{"formula": "Cs₂HfF₆", "sg": "No. 164", "xc": "r²SCAN0", "mean atomic volume [A^3/atom]": 19.4, "measured": "volume = 19.65 Å³/atom (diffraction)"}
{"formula": "A15 Nb₃Ir", "xc": "PBE0", "formation energy from the elements [eV/atom]": -0.59}
{"formula": "InBr₃", "sg": "No. 12", "xc": "DFT-r2SCAN", "mean atomic volume [A^3/atom]": 33.1, "measured": "volume = 30.33 Å³/atom (diffraction)"}
{"formula": "GdAs", "sg": "Fm-3m", "xc": "B3LYP", "remark": "in its own antiferromagnetic order", "magnetic moment per atom [μB per atom]": 0.00}